Simulation summary

When a neutral Hg vacancy defect (site 5 of 6) in trigonal Hg6Se5Te (space group P3m1, no. 156) (36-atom cell, from the pure elements) is calculated with PBE+D3(BJ) (remark: doubtful: it includes the strain energy of another functional's geometry), the formation energy is 1.96 eV.
We ran SevenNet-0 (machine-learned potential) on a neutral B vacancy defect (next to 2 As and 2 P) in tetragonal AsB3P2 (space group I-4m2, no. 119) (30-atom cell, from the pure elements) and found that its formation energy is 1.13 eV.
We ran DFT (PBEsol) on orthorhombic BaO6SrTiZr (space group Pmmm, no. 47) and found that its density is 5.738 g/cm³, its mean distance to the nearest neighbour is 2.161 Å, its lattice constant a is 4.074 Å, its lattice constant b is 5.713 Å, its lattice constant c is 5.719 Å and its mean distance from Ba to its 12 nearest neighbours is 2.879 Å.
We ran DFT-LDA on a neutral Ta vacancy defect (site 3 of 4) in monoclinic Ta5NbN6 (tantalum niobium nitride) (space group Cm, no. 8) (24-atom cell) (remark: doubtful) and found that its density of states within about 0.4 eV of the Fermi level is 0.244 states/eV per atom.
When a two-dimensional crystal of monoclinic WMoO4 (tungsten molybdenum oxide) (space group Cm, no. 8) (2 layers) is calculated with PBE+D3(BJ), the ionization energy is 6.34 eV.
When a (110) film of PbBi (about 12 Å thick ({100} on the underlying cubic axes), with In for the outermost Pb) is calculated with DFT (PBE) (remark: doubtful), the density of states within about 0.2 eV of the Fermi level is 0.400 states/eV per atom.
We ran r2SCAN meta-GGA on AuCu3-type MgPd3 and found that its density of states within about 0.4 eV of the Fermi level is 0.770 states/eV per atom.
We ran r2SCAN meta-GGA on galena (lead sulphide) (space group Fm-3m, no. 225) and found that its volume is 26.7 Å³ per atom. Experimentally, it has a volume of 25.98 Å³/atom (200 K, diffraction).
When monoclinic MgAg intermetallic (space group C2/m, no. 12) is calculated with DFT (PBE), the density is 5.838 g/cm³, the mean distance to the nearest neighbour is 2.869 Å, the lattice constant a is 10.24 Å, the lattice constant b is 3.238 Å, the lattice constant c is 4.787 Å and the β of the conventional cell is 108.6 °. In the lab, MgAg (beta', Pm-3m) shows a density of 6.089 g/cm³ (single crystal, 150 K).
When the (11-20) surface of trigonal magnesium germanium nitride (MgGeN2) (space group P3m1, no. 156) (11.2 Å film) is calculated with SCAN, the ionization energy is 4.96 eV.
When rhombohedral ScInO3 (scandium indium oxide) (space group R3c, no. 161) is calculated with DFT (PBE), the mean electronic relative permittivity is 4.805, the long-wavelength refractive index (mean over directions) is 2.192 and the birefringence (extraordinary less ordinary index) is -0.071.
When the (1 0 0) surface of tetragonal CsRb intermetallic (space group P4/mmm, no. 123) (13.9 Å film) is calculated with DFT (PBE), the mean distance to the nearest neighbour is 5.161 Å, the distance between the film's outermost nuclei is 11.56 Å and the shortest distance between two atoms is 5.111 Å.
When monoclinic MgPbSe3Sn3Te2 (space group Cm, no. 8) is calculated with DFT (PBE) (remark: doubtful: the gap is so narrow that the bands may be inverted), the electron effective mass is 0.20 electron masses.
We ran DFT-LDA on the (0 0 1) surface of orthorhombic ScGaO3 (scandium gallium oxide) (space group Pnma, no. 62) (5.0 Å film) (remark: doubtful: it includes the strain energy of another functional's geometry) and found that its surface energy is 1.73 J/m².
We ran DFT (PBEsol) on AgRh3 (space group Pm-3m) and found that its formation energy is 0.29 eV per atom.
When hexagonal gallium monosulfide is calculated with DFT-LDA, the calculated smallest direct gap is 1.447 eV. As measured, it has a smallest direct gap of 3.05 eV.
When the (110) surface of Mo (space group Im-3m) (20.1 Å film) is calculated with PW91, the work function is 4.58 eV. Experimentally, the (110) surface of Mo (Im-3m) has a work function of 4.95 eV ((110) face).
When a (001)-cut slab of rhodium monogermanide (RhGe) (about 10 Å thick, with Sb for the outermost Ge) is calculated with DFT (PBE), the mean distance to the nearest neighbour is 2.499 Å, the height between the outermost atoms is 9.342 Å and the distance from a replaced site to the nearest atom of the rest of the film is 2.645 Å.
When the (010) surface of GeSiO4 (space group P21/c) (8.7 Å film) is calculated with r2SCAN meta-GGA, the ionization energy is 8.97 eV.
When I on the S site in a sheet of Ge4SSe3 (1 in 4) is calculated with MS2 (remark: doubtful), the net spin moment of the cell is 0.494 μB and the largest spin moment on one atom is 0.072 μB.
We ran rVV10 on the (11-20) surface of rhombohedral MgS2 (magnesium sulfide) (space group R-3m, no. 166) (5.9 Å film) and found that its electron affinity is 3.85 eV.
When a neutral Os vacancy in CsOs2O6 (space group I41/amd) (36-atom cell, from the pure elements) is calculated with PET-OMAD-S (machine-learned potential), the formation energy is 3.60 eV.
We ran SevenNet-0 (machine-learned potential) on a neutral C vacancy defect in hexagonal MoCrC2 (molybdenum chromium carbide) (space group P6_3/mmc, no. 194) (32-atom cell, from the pure elements) and found that its formation energy is -0.30 eV.
When Zr on the Ti site in orthorhombic HfTiSi2 (hafnium titanium silicide) (space group Pmc2_1, no. 26) (12.5% Zr) is calculated with DFT (PBEsol), the density of states within about 0.4 eV of the Fermi level is 0.360 states/eV per atom.